Calculated properties

When Cu (Fm-3m) is measured, the volume is 11.81 Å³/atom (diffraction). When copper is calculated with GFN1-xTB (tight binding), the cell volume per atom is 14.0 Å3/atom.
We ran rSCAN on Pb2HfTiO6 (lead hafnium titanium oxide) in P4mm and found that its formation energy from the elements is -2.75 eV atom⁻¹.